Formula, Space group, System, Method, Remark, Result, observed
alpha-Sn, Fd-3m, at 6 GPa, DFT (PBEsol), -, length of lattice vector a 6.303 Å; mass density 6.297 g cm⁻³; average nearest-neighbour interatomic distance 2.729 Å; minimum first-shell coordination distance d_min of Sn 2.729 Å; maximum first-shell bond length around tin 2.729 Å; volume change -10.45 %, "Sn (grey, diamond, Fd-3m) at ambient pressure: density 5.75 g/cm³ (298 K); Sn (α (gray tin, diamond cubic), Fd-3m) at ambient pressure: a = 6.489 Å (298 K)"
antifluorite Rb2Te, -, -, PBE0, -, computed energy band gap 3.41 eV, Rb2Te (phase not stated): band gap 3.3 eV
zinc-blende CdTe, F-43m, +1.5% biaxial strain in the (111) plane, DFT (PBEsol), -, computed smallest valence-to-conduction band gap at the same k-point 0.542 eV, "unstrained CdTe (zinc blende, F-43m): band gap 1.5 eV"
3R-CuScO2, -, -, DFT (PBEsol), -, arithmetic mean of the Voigt and Reuss shear moduli 47.09 GPa; Hill Young's modulus E_H 127.8 GPa; stiffness matrix element C11 218.7 GPa; stiffness matrix element C12 72.17 GPa; stiffness matrix element C13 109.9 GPa, -
InAl2As2Sb, No. 119, -, DFT (PBEsol), doubtful, "⟨ε_∞⟩ 12.72; direction-averaged lattice contribution to the thermal conductivity at 300 K 19.89 W/(m·K); κ_L (⊥ c, 300 K) 22.51 W/(m·K); c-axis lattice thermal conductivity at 300 K 14.66 W/(m·K); isotropic average of the lattice thermal conductivity tensor at 300 K in the absence of isotopic disorder 20.04 W/(m·K); directionally averaged long-wavelength refractive index 3.567", -
SrCdSi, P-6m2, -, DFT (PBEsol), -, compression modulus 48 GPa, -
Sc2BSi2, No. 139, -, PET-OMAD-S (machine-learned potential), without LO-TO splitting, top zone-centre optical mode 883 cm^-1, -
cubic Cs2AgSbBr6, -, -, r2SCAN meta-GGA, -, mass density 4.569 g cm⁻³; average nearest-neighbour interatomic distance 3.037 Å; length of lattice vector a 11.23 Å; ⟨d⟩ from the Sb site to its 6 NNs 2.802 Å, "a = 11.158 Å (single crystal, single-crystal X-ray diffraction)"
hexagonal Rb3Sb, -, -, DFT (PBEsol), -, lowest zone-center optical phonon frequency (negative if imaginary) 30.27 cm^-1, -
α-MoB2, P6/mmm, -, r2SCAN meta-GGA, -, Θ_D (elastic) 777.3 K, "MoB2 (phase not stated): Debye temperature 534 K (calorimetric, low temperature, acoustic modes only convention, low-temperature heat capacity)"
2H-SnS2, No. 164, -, PBE+D3(BJ), -, stiffness matrix element C33 31.01 GPa; stiffness matrix element C44 11.57 GPa; Poisson's ratio (Hill) 0.235, "C33 39 GPa (2H (also labelled 1T), trigonal berndtite, single crystal, 295 K, rho*v_L^2 from time-domain Brillouin scattering velocity)"
HfMoN, No. 156, -, PET-OMAD-S (machine-learned potential), -, cell volume per atom 13.4 Å³/atom, -